First-principles data

Calculations on YSb [Immm] with LDA yield a density of states within about 0.4 eV of the Fermi level of 0.169 states/eV per atom.
Calculations on TiTa2Al9 [C2/m] with r²SCAN yield a volume of 15.6 Å³/atom.
Experiment gives bulk TeO2 (alpha-TeO2 (paratellurite), P41212) a smallest direct gap of 3.79 eV (powder, diffuse reflectance spectroscopy). With WC, we obtain for the γ-TeO2 (010) surface (10.2 Å thin film) a calculated smallest direct gap of 2.938 eV.
With PBEsol, we obtain for a substitutional indium impurity at the palladium site in PdNi [R-3m] (12.5% In doping) a lattice constant a of 2.666 Å, a lattice constant c of 12.62 Å, a mean distance from the doped site to its 12 nearest neighbours of 2.657 Å and a change in volume per atom of 2.041 %.
With PBEsol, we obtain for HfNbC2 [R-3m] a density of states within about 0.4 eV of the Fermi level of 0.303 states/eV per atom.
With PBEsol, we obtain for the In2Ga2P3Bi (010) surface [Cm] (8.2 Å thin film) an ionization potential of 4.78 eV.
Calculations on a substitutional zirconium impurity at the titanium site in Hf2TiC3 [P-3m1] (substitution level 1/4) with r²SCAN yield a lattice constant a of 3.236 Å, a lattice constant c of 7.914 Å, a mean distance from the doped site to its 6 nearest neighbours of 2.295 Å and a change in volume per atom of 2.138 %.
With vdW-DF-C09, we obtain for In2Te5 [I4/m] a bulk modulus of 26 GPa.
Calculations on ordered Al0.75In0.25As [P-43m] with PBE yield a density of 4.132 g/cm³, a mean distance to the nearest neighbour of 2.512 Å, a lattice constant a of 5.839 Å, a mean distance from In to its 4 nearest neighbours of 2.637 Å and a mean distance from Al to its 4 nearest neighbours of 2.494 Å.
With PBEsol, we obtain for the (111) surface of La3Mg [Pm-3m] (5.8 Å film) a work function of 3.18 eV.
Calculations on Ag5PdSn2 [Pmm2] with r²SCAN yield a volume of 18.3 Å³/atom.
Calculations on the (001) surface of Li [Fm-3m] (15.1 Å film) with SCAN yield a surface energy of 0.49 J/m2.
Experiment gives Al2O3 (phase not stated) an electron affinity of 1 eV. With HSE06, we obtain for the Al2O3 (11-20) surface [R3m] (6.0 Å thin film) an electron affinity of 1.97 eV.
With r2SCAN+rVV10, we obtain for the neutral chromium vacancy in rhombohedral CrBr3 (supercell of 32 atoms) a mean outward shift of the defect site's first shell of neighbours of 0.047 Å and a largest shift of a host atom of 0.151 Å.
With PBE, we obtain for BeGeAsP [Pm] a density of states within about 0.4 eV of the Fermi level of 0.065 states/eV per atom and an energy of mixing from BeGeAs2 and BeGeP2 in the R3m structure of 8.191 meV/atom.
Calculations on a 2D sheet of ZrSSe [R3m] (1 ML) with LDA (remark: doubtful) yield an ionization potential of 6.66 eV.